{"compound": "hcp Re", "space_group": "P6₃/mmc", "system": "at 2 GPa", "method": "PBE", "min. optical phonon freq. at Γ (imag. as negative) [cm^-1]": 91.14}
{"compound": "hexagonal TaB₂", "system": "at 9 GPa", "method": "PBEsol", "cell length a [Å]": 3.063, "c-axis length [Å]": 3.254, "calculated density [g/cm^3]": 12.72, "average distance from each atom to its closest neighbor [Å]": 1.980, "shortest B nearest-neighbour distance [Å]": 1.768, "longest B bond length in the first coordination shell [Å]": 1.768, "measured": "TaB2 (AlB2 type, P6/mmm) at ambient pressure: a = 3.098, c = 3.241 Å; TaB2 (P6/mmm) at ambient pressure: density = 12.58 g/cm³"}
{"compound": "zincblende BeTe", "system": "at 6 GPa", "method": "LDA", "VRH Poisson's ratio": 0.269, "polycrystalline longitudinal sound velocity [km/s]": 5.144, "transverse wave speed cT in a polycrystalline solid [km/s]": 2.890, "Debye temperature from elastic constants [K]": 353.8}
{"compound": "Sr₂N", "space_group": "R-3m", "system": "on the lattice of Ca2N", "method": "PBEsol+D3(BJ)", "DOS within ~0.2 eV of EF [states/eV per atom]": 0.347, "average Fermi velocity [10⁵ m/s]": 4.276}
{"compound": "zinc-blende AlAs", "space_group": "F-43m", "system": "at 0.5 GPa", "method": "revPBE", "computed band-gap energy [eV]": 1.55, "measured": "AlAs (sphalerite, F-43m) at ambient pressure: band gap = 2.23 eV (298 K)"}
{"compound": "cubic BAs", "space_group": "F-43m", "system": "+2.4% biaxial strain in the (001) plane", "method": "PBEsol", "conduction-band effective mass [m_0]": 0.30}
{"compound": "Ag₃RbCl₄", "space_group": "Pm-3m", "method": "PBEsol", "mean atomic volume [Å^3/atom]": 23.4}
{"compound": "SnGeSSe", "space_group": "R3m", "system": "+3% biaxial strain in the (0001) plane", "method": "RPBE", "mean atomic volume [Å^3/atom]": 27.1}
{"compound": "HgZnSeTe", "space_group": "R3m", "method": "PBEsol", "remark": "without LO-TO splitting", "highest optical phonon frequency at Γ [cm^-1]": 175}
{"compound": "fluorite-type Ga₂Au", "method": "PBE", "bulk modulus B [GPa]": 67}
{"compound": "stishovite (SiO₂)", "space_group": "P4₂/mnm", "system": "-1.2% uniaxial strain along [110]", "method": "AM05", "conduction-band effective mass [m_0]": 0.53, "measured": "SiO2 (amorphous): electron mass = 0.5 m_e (film, tunnelling effective mass, thermally grown thin oxide, Fowler-Nordheim tunnelling)"}
{"compound": "ferroelectric NaNO₂", "system": "+2.25% shear strain between [010] and [100]", "method": "HSE06@PBE", "computed lowest direct bandgap [eV]": 4.535, "measured": "unstrained NaNO2 (Imm2): optical gap = 3.14 eV (293.15 K, optical absorption edge)"}
{"compound": "NaPCO", "space_group": "R3m", "method": "PBEsol", "ΔHf [eV per atom]": -0.46}
{"compound": "Ga₂ScYN₄", "space_group": "P4mm", "system": "on the lattice of YScIn2N4", "method": "PBE", "remark": "doubtful: the gap is so narrow that the bands may be inverted", "harmonic average of the effective mass of holes over crystal directions [m_0]": 0.223}
{"compound": "rocksalt BaTe", "space_group": "Fm-3m", "system": "-1.5% uniaxial strain along [110]", "method": "PBE+D3(BJ)", "remark": "doubtful", "conduction-band effective mass [m_0]": 0.37}
{"compound": "rocksalt BaS", "system": "+1.5% biaxial strain in the (111) plane", "method": "PBEsol", "mean atomic volume [Å^3/atom]": 32.4, "measured": "unstrained BaS (Fm-3m): volume = 32.58 Å³/atom (diffraction)"}